Relaxed structures from a DFT study of interstitial Cr in YOF (R-3m)

They can include metastable forms and reference structures, such as a clean host or a free molecule. Learned potentials proposed many of the starting structures, and made any amorphous part.

A periodic cell (CrF44O44Y44, charge +5, atomic moments summing to 0.9 μB), relaxed in r2SCAN:
133
Lattice="-1.8981 -1.0959 12.5995 -11.3886 2.1917 -6.2998 3.7962 -10.9587 -6.2998" pbc="T T T"
O -7.566 -8.771 -10.267
O -5.688 -7.68 -8.603
O -7.617 -4.4 -8.598
Y -3.836 -8.746 -8.066
Y -5.723 -5.507 -8.056
Y -7.56 -8.767 -8.018
F -1.666 -9.943 -7.142
F -3.835 -6.572 -6.98
F -9.476 -3.305 -6.971
F -7.525 -6.558 -6.919
F -3.691 -8.787 -5.672
F -1.918 -5.574 -5.654
F -9.556 1.052 -5.665
F -7.588 -8.76 -5.577
F -0.002 -8.741 -5.586
F -7.637 -2.188 -5.646
F -9.432 -5.46 -5.546
F -5.593 -5.412 -5.48
Y -5.816 -3.214 -4.778
Y -1.862 -9.878 -4.553
Y -3.784 -6.682 -4.612
Y -7.557 -6.558 -4.551
Y -7.653 0.026 -4.594
Y 1.92 -9.843 -4.467
Y 0.035 -6.652 -4.511
Y -9.507 -3.296 -4.521
O -3.599 -3.91 -4.205
O -5.655 -7.701 -4.036
O -1.903 -7.671 -3.981
O 1.895 -7.686 -3.962
O -9.477 -1.117 -3.983
O -5.753 -1.057 -4.034
O -7.513 -4.308 -3.883
Cr -3.355 -2.461 -3.129
O -5.001 -3.036 -2.469
O -3.668 -0.742 -2.466
O -5.698 -9.874 -2.321
O -1.877 -9.842 -2.313
O -7.607 -6.609 -2.291
O -3.812 -6.498 -2.33
O -9.538 -3.304 -2.25
O -11.363 -0.007 -2.279
O -7.623 0.022 -2.273
O 1.93 -9.858 -2.242
O 0.021 -6.618 -2.241
O -2.143 -3.166 -2.224
Y -9.496 -7.676 -1.751
Y -5.716 -7.734 -1.76
Y -1.878 -7.719 -1.724
Y 1.935 -7.699 -1.674
Y -7.774 -4.481 -1.667
Y 0.155 -4.487 -1.665
Y -9.507 -1.097 -1.723
Y -5.803 -1.03 -1.698
Y -3.828 -4.617 -1.318
Y -1.715 -0.978 -1.333
F -7.417 -2.347 -0.847
F -7.629 -8.815 -0.744
F -3.804 -8.727 -0.733
F -9.522 -5.524 -0.685
F -1.851 -5.41 -0.69
F -5.791 -5.344 -0.733
F -0.064 -2.312 -0.714
F -9.493 1.102 -0.66
F 0.012 -8.833 -0.608
F -3.599 -2.325 -0.4
F -9.568 -7.737 0.628
F -5.723 -7.622 0.611
F -9.409 -1.158 0.63
F -5.695 -1.078 0.643
F -1.899 -7.694 0.702
F -7.649 -4.405 0.695
F 0.031 -4.422 0.714
F 0.009 -11.113 0.811
F -3.819 -4.523 0.837
F -1.795 -1.022 0.825
Y -7.623 -8.778 1.708
Y -3.829 -8.771 1.71
Y -11.309 -2.211 1.731
Y -7.577 -2.204 1.723
Y -9.452 1.068 1.696
Y 0.006 -8.782 1.757
Y -9.519 -5.499 1.755
Y -5.767 -5.515 1.773
Y -1.873 -5.517 1.797
Y -3.803 -2.183 1.815
Y 0.037 -2.211 1.792
O -5.719 -9.857 2.248
O -5.702 -3.292 2.247
O 1.922 -9.872 2.289
O -7.646 -6.612 2.28
O -3.824 -6.622 2.282
O 0.003 -6.606 2.317
O -9.481 -3.297 2.284
O -1.882 -3.295 2.284
O -11.353 -0.019 2.264
O -7.571 0 2.263
O -3.776 0 2.32
O -1.926 -9.964 2.378
O -3.829 -8.765 3.998
O 0.003 -8.763 4.019
O -5.742 -5.488 3.986
O -1.913 -5.491 4.018
O -11.376 -2.213 4.006
O -7.595 -2.184 3.976
O -3.796 -2.19 4.054
Y -3.854 -6.602 4.486
Y -9.47 -3.298 4.535
Y -5.726 -3.279 4.493
Y -1.866 -3.263 4.508
Y -11.336 -0.028 4.538
Y -7.589 0.009 4.514
Y -1.918 -9.679 4.608
Y -0.035 -6.564 4.595
Y -3.774 0.003 4.578
F -3.811 -4.407 5.456
F -5.69 -0.976 5.547
F -0.177 -10.975 5.553
F -1.922 -7.657 5.616
F -7.685 -4.455 5.552
F -0.027 -4.387 5.642
F -9.49 -1.091 5.593
F -1.873 -1.083 5.624
F -5.987 -3.124 6.73
F -7.619 0.04 6.929
F -0.033 -6.592 7.012
F -1.859 -3.231 6.958
Y -3.474 -4.589 7.564
Y -5.819 -1.033 7.811
Y -1.788 -1.044 7.976
O -4.131 -2.628 8.395
O -1.896 -5.5 8.658
O -1.968 -1.159 10.25

A periodic cell (CrF44O44Y44, charge -2, atomic moments summing to 1.8 μB), relaxed in r2SCAN:
133
Lattice="-1.8981 -1.0959 12.5995 -11.3886 2.1917 -6.2998 3.7962 -10.9587 -6.2998" pbc="T T T"
O -7.572 -8.769 -10.304
O -5.691 -7.681 -8.595
O -7.588 -4.411 -8.615
Y -5.687 -5.498 -8.05
Y -7.573 -8.81 -8.038
Y -3.782 -8.745 -8.046
F -1.891 -9.835 -6.953
F -7.594 -6.614 -7.008
F -3.778 -6.572 -6.997
F -9.49 -3.298 -7.015
F -9.499 -5.515 -5.658
F -5.7 -5.547 -5.666
F -1.86 -5.545 -5.662
F -7.574 -2.204 -5.728
F -7.622 -8.826 -5.622
F -3.798 -8.787 -5.618
F 0.026 -8.782 -5.611
F -9.494 1.09 -5.649
Y -1.898 -9.886 -4.584
Y 1.921 -9.873 -4.557
Y -7.594 -6.65 -4.581
Y -3.798 -6.602 -4.581
Y 0.017 -6.611 -4.571
Y -5.799 -3.32 -4.609
Y -9.386 -3.246 -4.514
Y -7.525 -0.163 -4.487
O -7.609 -4.542 -4.079
O -3.774 -4.472 -4.059
O -9.549 -1.045 -4.077
O -5.691 -7.722 -4.031
O -1.877 -7.703 -4.026
O 1.916 -7.689 -4.017
O -5.43 -1.142 -4.034
Cr -3.728 -2.262 -3.198
O -5.703 -9.897 -2.302
O -1.896 -9.896 -2.306
O 1.906 -9.881 -2.294
O -3.789 -6.688 -2.3
O -7.576 -6.606 -2.307
O 0.008 -6.6 -2.303
O -5.444 -3.306 -2.299
O -1.997 -3.271 -2.34
O -11.373 -0.02 -2.304
O -3.771 0.091 -2.263
O -9.554 -3.368 -2.243
O -7.58 0.107 -2.249
Y -5.716 -7.703 -1.758
Y -1.881 -7.722 -1.755
Y -0.024 -4.385 -1.764
Y -7.534 -4.269 -1.844
Y -9.377 -1.167 -1.814
Y -9.46 -7.661 -1.746
Y 1.91 -7.682 -1.733
Y -3.753 -4.537 -1.692
Y -5.76 -1.118 -1.732
Y -1.895 -1.049 -1.654
F -7.584 -8.787 -0.691
F -3.791 -8.82 -0.687
F -0.004 -8.798 -0.711
F -9.467 -5.515 -0.676
F -5.688 -5.51 -0.698
F -1.856 -5.52 -0.702
F -0.015 -2.222 -0.711
F -9.496 1.092 -0.676
F -7.562 -2.221 -0.608
F -3.762 -2.161 -0.561
F -1.889 -7.669 0.642
F 0.041 -10.965 0.656
F -9.461 -7.693 0.694
F -5.685 -7.687 0.66
F -7.574 -4.402 0.685
F -3.774 -4.427 0.686
F -0.005 -4.394 0.655
F -9.479 -1.122 0.678
F -5.71 -1.092 0.718
F -1.864 -1.073 0.719
Y -7.561 -8.813 1.728
Y -3.806 -8.784 1.719
Y 0.031 -8.74 1.725
Y -9.465 -5.506 1.701
Y -5.691 -5.499 1.71
Y -1.854 -5.503 1.724
Y -11.377 -2.212 1.709
Y -7.583 -2.213 1.737
Y -3.789 -2.209 1.729
Y 0.002 -2.195 1.728
Y -9.498 1.06 1.711
O -5.678 -9.879 2.276
O 1.887 -9.901 2.279
O -1.881 -9.791 2.263
O -7.574 -6.599 2.277
O -3.786 -6.591 2.262
O 0.024 -6.584 2.274
O -9.485 -3.309 2.271
O -5.68 -3.309 2.27
O -1.899 -3.308 2.275
O -11.397 -0.033 2.28
O -7.601 -0.018 2.293
O -3.786 -0.012 2.284
O -3.782 -8.764 3.994
O 0.029 -8.782 3.997
O -5.682 -5.499 3.985
O -1.883 -5.501 3.98
O -11.392 -2.212 3.993
O -7.583 -2.216 4.003
O -3.787 -2.212 4.008
Y -3.779 -6.594 4.523
Y -9.497 -3.313 4.533
Y -1.857 -3.304 4.538
Y -3.78 -0.025 4.544
Y -1.887 -9.858 4.557
Y 0.002 -6.605 4.558
Y -5.684 -3.313 4.552
Y -11.384 -0.026 4.569
Y -7.604 -0.024 4.563
F -3.74 -4.435 5.543
F 0.045 -10.928 5.646
F -1.883 -7.687 5.614
F -7.608 -4.426 5.557
F -0.014 -4.402 5.624
F -9.482 -1.122 5.589
F -5.681 -1.093 5.585
F -1.899 -1.127 5.602
F -5.647 -3.366 6.837
F 0.015 -6.606 6.981
F -1.906 -3.296 6.976
F -7.586 -0.031 6.979
Y -3.759 -4.482 7.91
Y -5.649 -0.986 7.979
Y -1.933 -1.145 8.06
O -1.864 -5.523 8.581
O -3.904 -2.267 8.609
O -1.878 -1.104 10.299

A periodic cell (CrF44O44Y44, charge -1, atomic moments summing to 2.4 μB), relaxed in r2SCAN:
133
Lattice="-1.8981 -1.0959 12.5995 -11.3886 2.1917 -6.2998 3.7962 -10.9587 -6.2998" pbc="T T T"
O -7.573 -8.758 -10.298
O -5.688 -7.671 -8.59
O -7.591 -4.39 -8.604
Y -7.577 -8.781 -8.029
Y -3.785 -8.746 -8.035
Y -5.691 -5.485 -8.044
F -7.594 -6.594 -6.997
F -3.787 -6.565 -6.989
F -9.488 -3.28 -6.999
F -1.901 -9.823 -6.948
F -7.575 -2.186 -5.677
F -7.611 -8.799 -5.611
F -3.803 -8.771 -5.606
F 0.019 -8.76 -5.603
F -9.488 -5.487 -5.636
F -5.707 -5.521 -5.648
F -1.865 -5.526 -5.649
F -9.479 1.091 -5.626
Y -1.896 -9.865 -4.564
Y 1.919 -9.854 -4.551
Y -7.594 -6.616 -4.571
Y -3.798 -6.591 -4.571
Y 0.019 -6.591 -4.56
Y -5.764 -3.328 -4.633
Y -9.432 -3.255 -4.538
Y -7.528 -0.089 -4.511
O -5.697 -7.698 -4.014
O -1.88 -7.681 -4.01
O 1.914 -7.669 -4.007
O -7.606 -4.474 -4.038
O -3.785 -4.444 -4.046
O -9.515 -1.055 -4.039
O -5.469 -1.137 -4.003
Cr -3.756 -2.256 -3.196
O -5.703 -9.879 -2.29
O -1.893 -9.875 -2.29
O 1.908 -9.865 -2.285
O -3.789 -6.658 -2.289
O -7.577 -6.577 -2.294
O 0.009 -6.576 -2.289
O -9.514 -3.317 -2.26
O -5.485 -3.275 -2.306
O -2.008 -3.254 -2.329
O -11.37 -0.003 -2.291
O -7.577 0.073 -2.269
O -3.78 0.117 -2.25
Y -0.025 -4.366 -1.753
Y -7.532 -4.303 -1.795
Y -9.422 -1.119 -1.77
Y -5.708 -7.691 -1.742
Y -1.879 -7.7 -1.739
Y 1.91 -7.665 -1.73
Y -9.466 -7.649 -1.734
Y -3.769 -4.514 -1.669
Y -5.717 -1.072 -1.689
Y -1.899 -1.035 -1.648
F -7.588 -8.775 -0.685
F -3.792 -8.799 -0.676
F 0.006 -8.777 -0.693
F -9.455 -5.476 -0.681
F -5.694 -5.49 -0.685
F -1.861 -5.493 -0.691
F -0.014 -2.201 -0.699
F -9.489 1.098 -0.676
F -7.56 -2.201 -0.638
F -3.778 -2.142 -0.554
F 0.035 -10.952 0.677
F -9.462 -7.665 0.699
F -5.688 -7.671 0.676
F -1.886 -7.65 0.66
F -7.575 -4.379 0.691
F -3.778 -4.403 0.701
F 0.005 -4.375 0.672
F -9.477 -1.104 0.685
F -5.711 -1.073 0.727
F -1.864 -1.063 0.727
Y -7.57 -8.788 1.735
Y -3.802 -8.759 1.728
Y 0.03 -8.731 1.733
Y -9.469 -5.484 1.718
Y -5.692 -5.48 1.728
Y -1.865 -5.479 1.736
Y -11.376 -2.195 1.727
Y -7.585 -2.193 1.742
Y -3.787 -2.188 1.749
Y 0.014 -2.182 1.737
Y -9.497 1.081 1.727
O -5.681 -9.871 2.284
O 1.896 -9.881 2.288
O -1.88 -9.779 2.276
O -7.577 -6.58 2.288
O -3.786 -6.572 2.276
O 0.025 -6.563 2.282
O -9.485 -3.288 2.285
O -5.683 -3.288 2.28
O -1.891 -3.285 2.29
O -11.397 -0.012 2.288
O -7.599 0.001 2.302
O -3.784 0.007 2.298
O -3.789 -8.75 4.003
O 0.032 -8.754 4.006
O -5.686 -5.482 3.997
O -1.876 -5.483 3.992
O -11.394 -2.194 4.004
O -7.584 -2.197 4.008
O -3.786 -2.193 4.022
Y -3.782 -6.575 4.54
Y -9.496 -3.292 4.546
Y -1.885 -9.825 4.572
Y 0.019 -6.575 4.568
Y -5.687 -3.293 4.555
Y -1.867 -3.287 4.553
Y -11.387 -0.01 4.571
Y -7.599 -0.007 4.566
Y -3.78 -0.004 4.559
F 0.042 -10.912 5.65
F -1.875 -7.659 5.619
F -7.615 -4.407 5.568
F -3.746 -4.413 5.558
F 0.001 -4.378 5.625
F -9.481 -1.107 5.606
F -5.684 -1.08 5.599
F -1.894 -1.106 5.612
F -5.668 -3.352 6.856
F 0.02 -6.581 6.986
F -1.902 -3.28 6.986
F -7.59 -0.012 6.99
Y -3.755 -4.463 7.92
Y -5.663 -0.972 7.984
Y -1.93 -1.126 8.06
O -1.869 -5.499 8.595
O -3.916 -2.252 8.617
O -1.888 -1.091 10.301

A periodic cell (CrF22O22Y22, charge +4, atomic moments summing to 1.8 μB), relaxed in r2SCAN with forces of up to 0.15 eV/Å left:
67
Lattice="7.5924 -6.5752 0 -7.5924 -2.1917 6.2998 -1.8981 -7.6711 -6.2998" pbc="T T T"
F 0.064 -8.819 -5.601
Y 3.754 -13.168 -4.486
Y -1.871 -9.916 -4.498
Y 1.869 -9.888 -4.519
O -1.92 -7.696 -4.063
O -0.017 -11.01 -3.974
O 3.777 -10.976 -4
O 1.919 -7.64 -3.961
O 5.675 -9.75 -2.374
O -0.052 -13.193 -2.292
O -5.746 -9.897 -2.278
O -1.924 -9.865 -2.269
O 1.857 -9.859 -2.303
O -0.029 -6.59 -2.299
O -3.843 -6.571 -2.232
Y 3.731 -10.956 -1.753
Y -5.74 -7.661 -1.777
Y -1.926 -7.667 -1.808
Y -0.039 -4.402 -1.784
Y -0.031 -10.983 -1.744
Y -3.806 -10.926 -1.737
Y 1.834 -7.709 -1.736
Y -1.809 -14.263 -1.561
Y 5.714 -7.861 -1.328
F -2.053 -12.12 -0.777
F -3.879 -8.822 -0.802
F -1.933 -5.284 -0.775
F -5.612 -12.074 -0.73
F 1.818 -12.012 -0.668
F -7.676 -8.877 -0.705
F 0.036 -8.795 -0.74
F 3.731 -8.772 -0.663
F 1.88 -5.555 -0.744
F 0.051 -2.196 -0.641
F 5.781 -5.615 -0.378
F -1.919 -7.512 0.405
F -5.791 -7.639 0.615
F -1.839 -14.18 0.742
F -3.761 -10.967 0.71
F -0.144 -10.969 0.72
F 1.897 -7.666 0.678
F -3.87 -4.441 0.749
F 0.019 -4.427 0.663
F 3.7 -4.383 0.74
F -1.931 -1.314 0.869
Y -4.029 -8.807 1.396
Y 0.1 -8.776 1.525
Y -1.908 -5.443 1.507
Y -1.939 -12.112 1.724
Y -7.639 -8.797 1.749
Y -5.767 -5.486 1.719
Y 3.753 -8.82 1.808
Y 1.841 -5.521 1.771
O -1.994 -9.307 2.14
O 1.807 -9.871 2.332
O -3.637 -6.825 2.315
O -0.173 -6.696 2.278
O -7.609 -6.58 2.297
O 3.749 -6.608 2.294
O -1.907 -3.444 2.393
Cr -2.082 -7.822 3.223
O -0.398 -8.687 3.969
O -1.961 -6.106 3.968
O -5.714 -5.469 3.983
O -3.437 -8.612 4.127
Y -5.713 -3.298 4.576
Y -4.021 -6.489 4.806

A periodic cell (CrF22O22Y22, charge +2, atomic moments summing to 3.5 μB), relaxed in r2SCAN with forces of up to 0.11 eV/Å left:
67
Lattice="7.5924 -6.5752 0 -7.5924 -2.1917 6.2998 -1.8981 -7.6711 -6.2998" pbc="T T T"
F 0.023 -8.779 -5.617
Y 3.789 -13.144 -4.553
Y -1.877 -9.862 -4.551
Y 1.89 -9.858 -4.558
O 0 -10.972 -4.007
O 3.789 -10.947 -4.035
O -1.904 -7.671 -4.043
O 1.919 -7.64 -4
O -0.035 -13.174 -2.326
O -5.694 -9.868 -2.317
O -1.904 -9.867 -2.29
O 1.886 -9.833 -2.311
O 5.678 -9.809 -2.342
O -3.802 -6.562 -2.278
O 0.001 -6.584 -2.3
Y -3.792 -10.985 -1.768
Y -0.005 -10.954 -1.762
Y 3.762 -10.945 -1.773
Y -5.688 -7.665 -1.764
Y -1.903 -7.671 -1.771
Y 1.913 -7.645 -1.768
Y -0.02 -4.387 -1.768
Y -1.798 -14.253 -1.581
Y 5.75 -7.752 -1.585
F -3.853 -8.822 -0.755
F -1.901 -5.387 -0.759
F -1.958 -12.077 -0.733
F -5.631 -12.027 -0.683
F 1.855 -12.031 -0.705
F -7.563 -8.764 -0.659
F 0.048 -8.763 -0.707
F 3.772 -8.671 -0.733
F 1.887 -5.507 -0.721
F -0.014 -2.264 -0.626
F -1.997 -7.607 0.516
F -5.728 -7.657 0.64
F -3.804 -4.309 0.602
F -1.853 -14.183 0.734
F -0.078 -10.969 0.672
F -3.736 -10.925 0.713
F 5.687 -7.737 0.732
F 1.895 -7.63 0.704
F 0.017 -4.471 0.715
F 3.728 -4.375 0.692
Y 0.145 -8.851 1.607
Y -3.914 -8.753 1.553
Y -1.966 -5.378 1.551
Y -1.914 -12.027 1.738
Y -7.609 -8.763 1.745
Y 3.804 -8.749 1.743
Y -5.709 -5.49 1.707
Y 1.874 -5.488 1.747
O -3.832 -6.54 2.206
O 1.933 -9.887 2.267
O -1.861 -9.565 2.326
O -0.231 -6.755 2.329
O -7.601 -6.561 2.294
O 3.785 -6.556 2.281
O -1.895 -3.323 2.308
Cr -1.916 -7.655 3.136
O -3.591 -8.576 3.953
O -1.949 -5.738 3.957
O -5.738 -5.445 4.012
O 0.037 -8.793 4.084
Y -5.685 -3.267 4.572
Y -3.952 -6.479 4.683
F -1.826 -7.702 5.755

A periodic cell (CrF22O22Y22, charge +2, atomic moments summing to 3.5 μB), relaxed in r2SCAN with forces of up to 0.16 eV/Å left:
67
Lattice="7.5924 -6.5752 0 -7.5924 -2.1917 6.2998 -1.8981 -7.6711 -6.2998" pbc="T T T"
F 0.065 -8.762 -5.546
Y 3.812 -13.183 -4.531
Y -1.879 -9.892 -4.526
Y 1.912 -9.891 -4.524
O 0.028 -10.99 -4.002
O 3.839 -10.965 -3.977
O -1.87 -7.692 -4.005
O 1.911 -7.685 -3.98
O 0.018 -13.186 -2.255
O -5.689 -9.906 -2.279
O -1.878 -9.883 -2.259
O 1.936 -9.894 -2.268
O 5.886 -9.743 -2.31
O -3.773 -6.579 -2.286
O 0.011 -6.545 -2.313
Y -3.757 -10.982 -1.73
Y 0.026 -10.983 -1.734
Y 3.852 -10.959 -1.742
Y -5.665 -7.69 -1.731
Y -1.903 -7.692 -1.745
Y 1.908 -7.702 -1.739
Y 5.573 -7.622 -1.584
Y 0.068 -4.5 -1.544
F -1.917 -12.123 -0.71
F 1.977 -12.086 -0.685
F -7.624 -8.816 -0.685
F -3.795 -8.772 -0.675
F 3.812 -8.816 -0.677
F 0.017 -8.71 -0.732
F -1.879 -5.452 -0.686
F -5.631 -12.092 -0.631
F 1.924 -5.561 -0.616
F 0.037 -2.237 -0.53
F -0.025 -10.927 0.554
F -1.819 -14.244 0.739
F -3.803 -10.97 0.679
F 1.93 -7.764 0.73
F -5.736 -7.707 0.703
F 5.65 -7.685 0.736
F -1.886 -7.65 0.662
F -3.756 -4.386 0.707
F 3.847 -4.432 0.715
F 0.03 -4.458 0.756
Y -1.988 -12.075 1.596
Y -0.032 -8.694 1.583
Y -5.52 -5.583 1.614
Y -3.772 -8.808 1.745
Y -7.576 -8.779 1.768
Y 3.779 -8.818 1.783
Y -1.865 -5.492 1.781
Y 1.946 -5.508 1.783
O 1.755 -10.043 2.344
O -1.894 -9.873 2.255
O -3.744 -6.622 2.307
O 0.029 -6.636 2.335
O 3.815 -6.622 2.326
O -1.89 -3.307 2.314
O -7.528 -6.301 2.357
Cr 0.045 -10.973 3.171
O 0 -9.069 3.974
O -3.807 -8.766 4.039
O -1.867 -5.521 4.025
O -5.659 -5.504 4.114
Y -3.776 -6.581 4.601
Y 0.029 -6.624 4.57
Y -5.546 -3.313 4.758
F -1.801 -7.693 5.639

A periodic cell (CrF22O22Y22, charge +5, atomic moments summing to 0.9 μB), relaxed in r2SCAN with forces of up to 0.16 eV/Å left:
67
Lattice="7.5924 -6.5752 0 -7.5924 -2.1917 6.2998 -1.8981 -7.6711 -6.2998" pbc="T T T"
F 1.949 -11.983 -5.558
F 0.087 -8.761 -5.577
Y 3.775 -13.134 -4.582
Y -1.886 -9.862 -4.565
Y 1.865 -9.905 -4.564
O -1.887 -7.621 -4.056
O 0.014 -10.969 -4.015
O 3.78 -10.912 -4.019
O 5.854 -9.876 -2.425
O -1.852 -9.813 -2.358
O 1.879 -9.75 -2.376
O -0.018 -13.148 -2.253
O -5.691 -9.848 -2.336
O 0.305 -6.584 -2.331
O -3.764 -6.534 -2.334
O 3.163 -6.318 -2.103
Y -0.043 -10.973 -1.778
Y 3.844 -10.958 -1.799
Y -3.78 -10.938 -1.841
Y -5.69 -7.649 -1.844
Y -1.855 -7.623 -1.842
Y 5.815 -7.726 -1.681
Y 0.024 -4.329 -1.525
Y 1.781 -7.901 -1.33
F -3.681 -8.778 -0.949
F 1.9 -11.798 -0.758
F -7.626 -8.802 -0.766
F -1.82 -5.465 -0.794
F -5.677 -11.978 -0.676
F -1.98 -11.997 -0.726
F 3.857 -8.754 -0.741
F 0.065 -2.179 -0.685
F -0.088 -8.874 -0.55
F 1.77 -5.356 -0.427
F -5.523 -7.53 0.347
F -1.897 -7.531 0.619
F -1.809 -14.094 0.728
F -3.869 -10.927 0.665
F 5.743 -7.667 0.658
F -3.697 -4.495 0.7
F 1.886 -7.716 0.832
F -0.09 -4.328 0.755
F -0.079 -11.139 0.885
Y -3.606 -8.781 1.203
Y -7.762 -8.868 1.441
Y -5.633 -5.304 1.515
Y -2.06 -11.944 1.676
Y 3.857 -8.732 1.739
Y -1.809 -5.427 1.701
Y -0.014 -8.757 1.824
Y 1.895 -5.477 1.793
O -5.599 -9.382 2.129
O 3.819 -6.546 2.221
O 1.92 -9.862 2.263
O -4.162 -6.923 2.346
O -0.013 -6.58 2.313
O -1.881 -3.27 2.271
O -2.047 -9.746 2.358
O -6.924 -6.968 2.4
Cr -5.562 -7.881 3.042
O -1.975 -5.494 3.915
O 0.01 -8.8 4.024
O -5.633 -5.582 4.008
Y -0.014 -6.557 4.538
Y -5.643 -3.293 4.509
Y -3.732 -6.392 4.814
F -1.948 -7.701 5.55

A periodic cell (CrF22O22Y22, charge +2, atomic moments summing to 3.6 μB), relaxed in r2SCAN with forces of up to 0.14 eV/Å left:
67
Lattice="7.5924 -6.5752 0 -7.5924 -2.1917 6.2998 -1.8981 -7.6711 -6.2998" pbc="T T T"
F 0.017 -8.762 -5.654
Y 3.818 -13.137 -4.599
Y 1.925 -9.854 -4.605
Y -1.873 -9.846 -4.598
O 0.051 -10.935 -4.022
O 3.796 -10.93 -4.015
O -1.883 -7.667 -4.027
O 1.917 -7.69 -4.026
O 0.014 -13.16 -2.32
O -5.714 -9.871 -2.316
O -1.897 -9.855 -2.32
O 5.734 -9.843 -2.318
O -3.769 -6.587 -2.315
O 0.009 -6.548 -2.32
O 1.923 -9.847 -2.051
Y -0.107 -11.021 -1.816
Y 3.951 -11.025 -1.812
Y -1.879 -7.671 -1.755
Y 1.917 -7.505 -1.823
Y -3.789 -10.96 -1.731
Y -5.68 -7.666 -1.74
Y 5.714 -7.661 -1.745
Y 0.017 -4.352 -1.732
F -1.899 -12.059 -0.718
F -5.675 -12.041 -0.667
F -7.585 -8.751 -0.694
F -3.789 -8.763 -0.713
F -1.848 -5.478 -0.714
F 1.919 -5.418 -0.728
F 0.018 -2.177 -0.7
F 1.924 -12.014 -0.632
F 0.018 -8.771 -0.644
F 3.815 -8.758 -0.644
Cr 1.919 -9.847 -0.042
F 0.001 -10.965 0.61
F 1.912 -7.648 0.586
F -3.749 -4.374 0.612
F -1.892 -14.225 0.68
F -3.764 -10.954 0.665
F -5.676 -7.686 0.677
F 5.732 -7.652 0.671
F -1.898 -7.649 0.67
F 0.031 -4.369 0.679
F 3.826 -4.378 0.668
Y -1.871 -12.039 1.706
Y -7.603 -8.766 1.7
Y -3.767 -8.768 1.694
Y -1.877 -5.454 1.719
Y 1.926 -5.47 1.698
Y -0.107 -8.683 1.773
Y 3.936 -8.689 1.777
Y -5.671 -5.607 1.782
O 1.915 -9.847 1.962
O -1.896 -9.854 2.282
O -7.577 -6.58 2.291
O -3.766 -6.58 2.286
O 3.822 -6.551 2.283
O 0.013 -6.546 2.286
O -1.862 -3.27 2.289
O 0.05 -8.781 3.977
O -3.765 -8.74 3.981
O -1.881 -5.465 3.992
O -5.667 -5.416 3.983
Y 0.012 -6.573 4.567
Y -3.749 -6.548 4.562
Y -5.678 -3.27 4.602
F -1.869 -7.671 5.588

A periodic cell (CrF22O22Y22, charge +5, net moment 1 μB), relaxed in HSE06:
67
Lattice="7.5924 -6.5752 0 -7.5924 -2.1917 6.2998 -1.8981 -7.6711 -6.2998" pbc="T T T"
F -0.089 -8.75 -5.676
F 1.983 -11.956 -5.523
Y 1.792 -9.754 -4.806
Y 3.783 -13.121 -4.488
Y -1.886 -9.857 -4.516
O 3.967 -10.461 -4.226
O -1.897 -7.629 -3.952
O 1.844 -7.643 -4.037
O 0.094 -10.852 -3.941
Cr 4.223 -9.059 -3.112
O 2.576 -9.64 -2.459
O 3.923 -7.358 -2.451
O -0.011 -13.132 -2.329
O -5.713 -9.837 -2.269
O -1.913 -9.842 -2.291
O -3.804 -6.423 -2.306
O 5.403 -9.745 -2.215
O 0.014 -6.568 -2.24
Y -0.082 -10.982 -1.794
Y -3.818 -10.918 -1.824
Y -5.744 -7.671 -1.759
Y -1.893 -7.669 -1.756
Y 1.833 -7.64 -1.692
Y 0.129 -4.461 -1.661
Y 5.858 -7.538 -1.329
Y 3.751 -11.165 -1.235
F -1.881 -12.058 -0.868
F 0.169 -8.888 -0.826
F -3.805 -8.555 -0.771
F 2.134 -5.541 -0.828
F 1.79 -11.915 -0.695
F -7.653 -8.752 -0.738
F -0.096 -2.284 -0.699
F -1.849 -5.419 -0.626
F 3.975 -8.931 -0.368
F -4.106 -10.76 0.38
F -1.994 -14.336 0.588
F 0 -10.899 0.694
F -1.84 -7.822 0.725
F -5.762 -7.579 0.658
F 1.903 -7.649 0.664
F 0.171 -4.41 0.68
F 5.789 -7.542 0.839
F -3.821 -4.61 0.921
Y -1.621 -12.258 1.252
Y -3.918 -8.726 1.504
Y 0.11 -8.728 1.67
Y -7.623 -8.799 1.756
Y 3.804 -8.745 1.817
Y -1.842 -5.52 1.798
Y 1.961 -5.451 1.751
Y -5.704 -5.508 1.859
O -2.297 -10.336 2.094
O -1.872 -3.303 2.235
O 1.901 -9.854 2.297
O 0.057 -6.595 2.261
O 3.826 -6.548 2.309
O -3.81 -6.745 2.429
O -7.65 -6.592 2.371
O -0.109 -8.817 3.918
O -5.723 -5.468 4.032
O -1.875 -5.462 3.995
Y 0.017 -6.598 4.452
Y -5.708 -3.247 4.523
Y -3.765 -6.422 4.592
F -3.899 -4.405 5.512
F -2.077 -7.676 5.556
